arsenic monosulfide [C2/c, no. 15]; rev-vdW-DF2 (remark: doubtful: it relaxed to a cell whose proportions differ from the given one's by over 8%); volume 24.5 Å³ per atom [expt.: volume = 25.21 Å³/atom (diffraction)]
ZrWO5 [I4mm]; DFT (LDA) (remark: doubtful); hole eff. mass (directional harmonic avg.) 1.497 m₀